C21H19P (P1): theory against experiment

Volume
- calculated, r2SCAN+rVV10: 9.31 Å³/atom
- measured: 9.92 Å³/atom (200 K, diffraction)